Computed values

Q: What does PET-OMAD-S (machine-learned potential) give for CaZn₅ (space group P6/mmm, no. 191)?
A: The incompressibility is 70 GPa.

Q: What does PBE0@PBE give for rock-salt zinc oxide?
A: The computed lowest direct band-gap energy E_dir is 4.527 eV.
When ZnO (wurtzite, P63mc) is measured, the band gap is 3.2 eV.

Q: What does DFT-r2SCAN give for ordered Zr₀.₇₅Hf₀.₂₅N (space group Cmmm, no. 65) (remark: without LO-TO splitting)?
A: The ω_max(Γ) is 508 cm^-1.

Task: estimate the DFT-PBEsol result for CaAl₂Se₄ (space group I4̄, no. 82).
Answer: V/N 25 Å^3/atom

Task: estimate the DFT-r2SCAN result for K (potassium) (space group Im3̄m, no. 229) (+2% uniaxial deformation along [110], cell otherwise fixed).
Answer: resistivity ρ at 300 K 4 μΩ·cm
As measured, unstrained K (Im-3m) has a resistivity of 7.19 μΩ cm (electrical conductivity).

Q: What does PET-OMAD-S (machine-learned potential) give for YAu₂Sn (space group Fm3̄m, no. 225) (remark: without LO-TO splitting)?
A: The ω_max(Γ) is 143 cm^-1.

Q: What does GW (G0W0@PBE) give for AlBAs₂ (space group P4̄m2, no. 115) (at 4 GPa)?
A: The computed lowest direct band-gap energy E_dir is 1.250 eV.

Q: What does DFT-PBEsol give for RbO3I (space group R3m)?
A: The elastic stiffness c44 is 18.46 GPa, the aggregate compressional wave velocity VP is 3.269 km s⁻¹, the speed of sound (shear waves, polycrystal) is 1.935 km s⁻¹ and the elastic Debye temperature θD is 244.1 K.

Q: What does DFT-PBEsol give for Li₂PdGa (space group F4̄3m, no. 216)?
A: The DOS within ~0.2 eV of EF is 0.356 states/eV per atom, the ⟨vF⟩ is 8.670 10⁵ m/s, the VRH shear modulus G is 31.56 GPa, the polycrystalline Young's modulus (Hill) is 83.32 GPa, the elastic stiffness c11 is 93.90 GPa and the elastic stiffness c12 is 68.86 GPa.

Task: estimate the DFT-PBEsol result for SrP (space group P6̄2m, no. 189).
Answer: elastic stiffness c33 82.39 GPa, elastic stiffness c44 32.57 GPa, ν_VRH 0.257, aggregate compressional wave velocity VP 4.917 km s⁻¹, speed of sound (shear waves, polycrystal) 2.812 km s⁻¹ and elastic Debye temperature θD 308.1 K

Q: What does DFT (LDA) give for HfZrTiN3 (space group I4mm)?
A: The DOS within ~0.2 eV of EF is 0.342 states/eV per atom.

Q: What does DFT-PBEsol give for AlMoC₂ (space group P6̄m2, no. 187) (at the lattice parameters of AlNbC₂)?
A: The resistivity ρ at 300 K is 23 μΩ·cm.

Task: estimate the DFT-r2SCAN result for L21 ScNi₂Sn.
Answer: density ρ 7.768 g/cm^3, mean distance to the closest neighbouring atom 2.692 Å, a 6.217 Å and mean distance d_avg of the 8 nearest atoms from the Sc site 2.692 Å
In the lab, ScNi2Sn (Fm-3m) shows a = 6.228 Å (diffraction).

Q: What does DFT-r2SCAN give for TiCd (space group P4/nmm) (+1% biaxial strain in the (001) plane) (remark: doubtful)?
A: The elastic strain energy is 1.777 meV/atom.

Task: estimate the DFT (LDA) result for TlBiS₂ (thallium bismuth sulfide) (space group R3̄m, no. 166) (at 6 GPa).
Answer: computed VBM–CBM gap 0.0 eV
Measurements on TlBiS2 (R-3m) at ambient pressure find a band gap of 0.4 eV.

Task: estimate the DFT-PBEsol result for γ-titanium aluminide (at 2 GPa).
Answer: relative volume change -1.588 %

Q: What does DFT-PBEsol give for MgZn₂Se₂Te (space group P3m1, no. 156) (at the lattice parameters of CdZn₂Se₂Te)?
A: The mean distance to the closest neighbouring atom is 2.503 Å and the mean distance d_avg of the 4 nearest atoms from the Mg site is 2.631 Å.

Task: estimate the DFT-PBEsol result for rock-salt strontium sulfide (at 6 GPa).
Answer: VRH shear modulus G 40.82 GPa, polycrystalline Young's modulus (Hill) 104.3 GPa, elastic stiffness c11 185.5 GPa, elastic stiffness c12 24.37 GPa and elastic stiffness c44 24.94 GPa

Task: estimate the DFT (LDA) result for zinc-blende beryllium selenide ([111] axis strained uniaxially by +1.5%).
Answer: elastic strain energy 1.719 meV/atom and uniaxial stress (tension positive) 2.422 GPa

Q: What does DFT-PBEsol give for ordered Ga₀.₅Al₀.₅N (space group R3m, no. 160)?
A: The incompressibility is 195 GPa.

Q: What does DFT-PBEsol give for In₂AlP₃ (space group I4̄m2, no. 119)?
A: The wavenumber of the lowest-lying optical phonon at the Brillouin zone centre (negative if imaginary) is 62.77 cm^-1, the isotropic average of the lattice thermal conductivity tensor at 300 K is 30.18 W/(m·K), the lattice contribution to the thermal conductivity normal to the c axis at 300 K is 33.69 W/(m·K) and the Tr(κL)/3 at 300 K with zero isotopic mass variance is 30.27 W/(m·K).

Q: What does DFT-PBEsol give for AgCuSn₂ (space group P3m1, no. 156)?
A: The DOS within ~0.2 eV of EF is 0.440 states/eV per atom, the ħω_p (directional average) is 8.357 eV, the free-carrier plasma energy in the ab plane is 8.364 eV, the ħω_p,c is 8.343 eV, the bulk resistivity × MFP, directional mean is 7.921 10⁻¹⁶ Ω m² and the in-plane ρ0 × λ (⊥ c) is 7.866 10⁻¹⁶ Ω m².

Task: estimate the rev-vdW-DF2 result for C (carbon) (space group R3̄m, no. 166) (+2.4% (0001) biaxial strain).
Answer: computed VBM–CBM gap 0.0 eV
In the lab, unstrained C (diamond, Fd-3m) shows a band gap of 5.3 eV (300 K).

Q: What does DFT-r2SCAN give for rock-salt zirconium carbide (space group Fm3̄m, no. 225)?
A: The DOS within ~0.4 eV of EF is 0.132 states/eV per atom.

Task: estimate the DFT-PBEsol result for MgZnSSe (space group P3m1) (at 6 GPa).
Answer: harmonic mean of the directional hole effective masses 0.521 m0

Task: estimate the PBEsol+D3(BJ) result for BeCdSSe (space group P3m1, no. 156) (-3.6% (0001) biaxial strain).
Answer: computed lowest direct band-gap energy E_dir 0.438 eV

Task: estimate the DFT-PBEsol result for ordered PbMo₀.₅W₀.₅O₄ (space group I4̄, no. 82).
Answer: harmonic mean of the directional hole effective masses 1.358 m0, VRH shear modulus G 26.06 GPa, polycrystalline Young's modulus (Hill) 70.02 GPa, highest Gamma-point phonon wavenumber of the calculated cell 895.9 cm^-1, alloy formation enthalpy from the I41/a parent compounds PbWO₄ and PbMoO₄ 0.192 meV/atom and ν_VRH 0.344

Task: estimate the DFT-PBEsol result for rhombohedral aluminum carbide.
Answer: computed lowest direct band-gap energy E_dir 1.950 eV

Q: What does DFT-r2SCAN give for rock-salt tantalum carbide ([001] axis strained uniaxially by +3.6%)?
A: The DOS within ~0.2 eV of EF is 0.312 states/eV per atom, the ⟨vF⟩ is 9.743 10⁵ m/s, the ħω_p (directional average) is 8.279 eV, the free-carrier plasma energy in the ab plane is 8.385 eV, the ħω_p,c is 8.061 eV and the bulk resistivity × MFP, directional mean is 7.141 10⁻¹⁶ Ω m².
When unstrained TaC (Fm-3m) is measured, the plasma energy is 7.9 eV (fit to optical phase data).

Task: estimate the DFT-PBEsol result for hcp rhenium (space group P6₃/mmc, no. 194) (+1.2% (0001) biaxial strain).
Answer: out-of-plane strain normal to (0001) -0.864 %

Task: estimate the GW (G0W0@PBE) result for tetragonal platinum(II) sulfide (at 12 GPa).
Answer: computed VBM–CBM gap 0.9 eV
In the lab, PtS (P42/mmc) at ambient pressure shows an optical gap of 0.8 eV (298 K).

Q: What does PBE+D4 give for Sr2ZnN2 (space group I4/mmm) (at 20 GPa)?
A: The V/N is 16 Å^3/atom.
When Sr2ZnN2 (I4/mmm) at ambient pressure is measured, the volume is 19.24 Å³/atom (diffraction).